Simulation summary

tetragonal ZrOTe (P4̄m2) by PET-MAD-S 1.6 (machine-learned potential) => average volume per atom 24.5 A^3/atom
CsCl-type thallium(I) bromide by HSE06 => theoretical lowest direct bandgap 2.736 eV; vs experimental value: smallest direct gap = 3.05 eV (optical)
hexagonal TaWS₄ (P6̄m2), at 1.5 GPa by optB88-vdW => average volume per atom 18.6 A^3/atom
rhombohedral TaLiS₃ (R3c) by PBE => formation energy -0.98 eV/atom
HfTiN2 (P4/mmm) by PW91 => density of states within about 0.2 eV of the Fermi energy 0.406 states/eV per atom, mean Fermi velocity ⟨v_F⟩ 7.370 10⁵ m/s
monoclinic AlIn₃Sc₃N₇ (Cm), under biaxial strain of +3% in the (001) plane, other dimensions fixed by MACE-MPA-0 (machine-learned potential) => energy relative to the unstrained structure 27.03 meV/atom, direction-averaged in-plane stress σ_ip (positive for tension) 11.23 GPa
thenardite (Na2SO4) (Fddd), +3% uniaxial strain along [100], other dimensions held by LDA => energy relative to the unstrained structure 2.735 meV/atom, axial stress under uniaxial loading (tensile positive) 2.625 GPa
orthorhombic InBN₂ (Pmma) by rVV10 => density ρ 4.842 g/cm³, mean NN distance 1.613 Å, lattice parameter a 6.568 Å, length of lattice vector b 2.864 Å, cell parameter along the c axis 5.604 Å, average nearest-neighbor distance at the 3-coordinate In site 2.052 Å
α-tin monoselenide (Pnma), +0.75% shear deformation between [001] and [100] by rev-vdW-DF2 => hole eff. mass (directional harmonic avg.) 0.266 m₀, energy relative to the unstrained structure 0.071 meV/atom, shear component of the stress tensor 0.119 GPa; vs experimental value: unstrained SnSe (orthorhombic, distorted NaCl, Pnma): hole mass = 0.15 m_e
monoclinic AlGaIn₂O₆ (Cm), under biaxial strain of +2% in the (001) plane, other dimensions fixed by r2SCAN => theoretical energy band gap 1.89 eV
tetragonal ZrHf₃O₈ (P4/mmm) by PBE => average volume per atom 11.0 A^3/atom
BaBi2Te4, sheet by PBEsol => theoretical lowest direct bandgap 1.301 eV
AlCu (P4/mmm) by PBE => average volume per atom 13.5 A^3/atom; vs experimental value: AlCu (C2/m): volume = 14.03 Å³/atom (diffraction)
SnSi5C6 (P3m1) by PBE => CBM effective mass 0.46 m₀
orthorhombic Hf₂SnBaO₆ (Pmm2), under biaxial strain of +1.6% in the (001) plane, other dimensions fixed by GLLB-SC => CBM effective mass 0.87 m₀
CdMnTe2 (P3m1) by HSE06 (remark: not the ground state) => net spin moment 1.25 μB/atom